DFT results

magnesium tantalate in Amm2 | GGA-PBEsol | total (electronic + ionic) dielectric constant: 6.3 [lab value: MgTa2O6 (P42/mnm): static permittivity 28 (powder, microwave dielectric measurement)]
Mo4ZnAlC2 in P-6m2 | r²SCAN | DOS within ~0.2 eV of EF: 0.461 states/eV per atom